Simulation summary

We ran r²SCAN on Pb3SSe2 (C2/m) (+3.6% biaxial strain in the (001) plane, other dimensions held) and found that its elastic strain energy is 25.28 meV per atom and its mean in-plane normal stress in the tension-positive convention is 3.667 GPa.
When monoclinic InAl2AsP2 (Cm) is calculated with r²SCAN, the average distance from the P site to its 4 nearest neighbors is 2.441 angstrom.
When triclinic vanadium(V) oxide arsenate (P-1) (+3% (001) biaxial strain) is calculated with PBE+D3(BJ) (remark: doubtful), the electron effective mass m* is 5.10 m_e.
We ran r2SCAN+D3(BJ) on cubic zinc telluride and found that its volume is 28.1 A^3/atom. Measurements on it find a volume of 28.08 Å³/atom (diffraction).
When rhombohedral Ni3SO6 (R3) (magnetic moments reversed on every other (10-10) plane) is calculated with r²SCAN, the net spin moment is 0.00 Bohr magnetons per atom.
When Mn2PtPd (Pmmm) (+3.6% uniaxial strain along [100], other dimensions held) is calculated with GGA-PBE, the net spin moment is 0.00 Bohr magnetons per atom.
We ran LDA on trigonal ordered Sn0.5Si1.5GeC (P3m1) (-2% (0001) biaxial strain) and found that its density of states within about 0.4 eV of the Fermi energy is 0.162 states/eV per atom, its elastic strain energy is 10.35 meV per atom and its mean in-plane normal stress in the tension-positive convention is -5.006 GPa.
We ran WC on tetragonal NbNi2Ga (P4/mmm) and found that its calculated band-gap energy is 0.00 eV. Experimentally, NbNi2Ga (Heusler, Fm-3m) has a band gap of 0 eV (a metal, no gap).
We ran r²SCAN on orthorhombic CoPdNiSi6 (Imm2) (uniaxially strained by +0.8% along [010]) and found that its a-axis lattice constant is 3.816 angstrom, its lattice parameter b is 5.629 angstrom, its cell parameter along the c axis is 11.45 angstrom, its density is 5.301 g/cm3, its average distance from each atom to its closest neighbor is 2.327 angstrom and its minimum distance from Ni to its nearest neighbors is 2.332 angstrom.
We ran LDA on Sr2HfTiO6 (P4/mmm) and found that its volume is 12.5 A^3/atom.
We ran HSE06 on trigonal zirconium(IV) selenide (P-3m1) and found that its calculated band-gap energy is 0.60 eV. In the lab, ZrSe2 (P-3m1) shows a band gap of 1.12 eV (single crystal, optical absorption).
When monoclinic SnZnO2 (Pm) (2 GPa) is calculated with HSE06 (remark: doubtful: the step to a band edge, which was taken from another method's bands, may not hold here), the calculated minimum vertical band gap is 1.056 eV.
When tetragonal Ca2TiSnO6 (P4/mmm) is calculated with WC, the electron effective mass m* is 0.62 m_e.
We ran MACE-MPA-0+D3(BJ) (machine-learned potential) on trigonal Ce2SnO6 (P-3m1) and found that its shear modulus (VRH average) is 67.03 GPa, its VRH Young's modulus is 179.3 GPa, its elastic stiffness constant C11 is 264.5 GPa, its elastic stiffness constant C12 is 128.6 GPa, its elastic stiffness constant C13 is 157.6 GPa and its elastic stiffness constant C33 is 241.2 GPa.
When monoclinic Zr8C3N5 (C2/m) (29% unlike-species pairs, C2/m ordering) is calculated with GGA-PBEsol, the formation energy is -1.58 eV/atom.
When orthorhombic ordered CsPbCl1.5Br1.5 (Pmm2) is calculated with GGA-PBEsol, the calculated minimum vertical band gap is 1.693 eV. Experiment gives CsPbCl1.5Br1.5 (alloy, Pnma) a band gap of 2.6 eV (diffuse reflectance).
We ran mBJ on tetragonal YSc2GaN4 (P4/mmm) and found that its electron effective mass m* is 0.37 m_e.
When monoclinic ordered Rb0.5K0.5H2N (Pm) (uniaxially strained by +1.5% along [100]) is calculated with GW (G₀W₀@PBEsol), the calculated minimum vertical band gap is 4.586 eV.
When Cd6Se5Te (P3m1) is calculated with HSE06, the calculated band-gap energy is 0.85 eV.
When t-zirconium oxide is calculated with GW (G₀W₀@PBE), the calculated minimum vertical band gap is 5.579 eV. Measurements on ZrO2 (tetragonal, P42/nmc) find a smallest direct gap of 5.87 eV (film, nanostructure, 5 nm layers in Al2O3 nanolaminate, Al2O3 absorption subtracted, optical transmission and reflection).
We ran rev-vdW-DF2 on tetragonal ZnPbO2 (P4mm) (uniaxially strained by +1% along [100]) and found that its elastic strain energy is 0.025 meV per atom and its uniaxial stress (+ tensile, − compressive) is 0.054 GPa.
When cubic WRu2Al (Fm-3m) is calculated with PET-OMat-S (machine-learned potential), the volume is 14.3 A^3/atom.
We ran PBEsol+D3(BJ) on tetragonal ordered In0.5Al0.5P (P-4m2) (uniaxially strained by +1% along [001]) and found that its elastic strain energy is 0.472 meV per atom and its uniaxial stress (+ tensile, − compressive) is 0.668 GPa.
We ran rev-vdW-DF2 on trigonal ordered Hg0.5Cd0.5S (P3m1) and found that its bulk elastic modulus is 54 GPa.
When monoclinic ordered W0.5Mo0.5Se2 (C2/m) (uniaxially strained by -3% along [010]) is calculated with GFN1-xTB (tight binding), the calculated band-gap energy is 1.25 eV. As measured, W0.5Mo0.5Se2 (monolayer, P63/mmc) has an optical gap of 1.57 eV (monolayer, 300 K, photoluminescence).
We ran rev-vdW-DF2 on monoclinic PdSeS (P2_1/c) (uniaxially strained by -2% along [001]) and found that its volume is 20.6 A^3/atom.
When monoclinic Nb2W3C2N3 (Pm) (+2% (010) biaxial strain) is calculated with TPSS, the density of states within about 0.2 eV of the Fermi energy is 0.165 states/eV per atom.
We ran GGA-PBEsol on cubic NaCd3 (Pm-3m) and found that its density is 6.789 g/cm3, its average distance from each atom to its closest neighbor is 3.146 angstrom, its a-axis lattice constant is 4.450 angstrom and its average distance from the Cd site to its 12 nearest neighbors is 3.146 angstrom.
When monoclinic In2Al2N3P (Pm) is calculated with WC (remark: doubtful: it includes the strain energy of another functional's geometry), the formation energy is -0.33 eV/atom.
We ran GGA-PBE on Ga5AlN6 (Cm) (+1.2% biaxial strain in the (001) plane) and found that its hole eff. mass (directional harmonic avg.) is 0.439 m_e, its elastic strain energy is 4.146 meV per atom and its mean in-plane normal stress in the tension-positive convention is 4.683 GPa.
When cubic Mn3Ga (Pm-3n) (uniaxially strained by +0.5% along [111]) is calculated with GGA-PBEsol, the density of states within about 0.2 eV of the Fermi energy is 1.428 states/eV per atom, the near-EF spin polarization is 32.09 %, the highest spin moment of any atom is 0.298 Bohr magnetons, the elastic strain energy is 0.161 meV per atom and the uniaxial stress (+ tensile, − compressive) is 1.006 GPa. As measured, unstrained Mn3Ga (I4/mmm) has an ordered moment of 2 μB (powder, for Mn, neutron diffraction).
We ran PET-OMAD-S (machine-learned potential) on ScAlO3 (I4/mcm) (at 8 GPa) and found that its volume is 9.0 A^3/atom. In the lab, ScAlO3 (Pnma) at ambient pressure shows a volume of 9.30 Å³/atom (283 K, diffraction).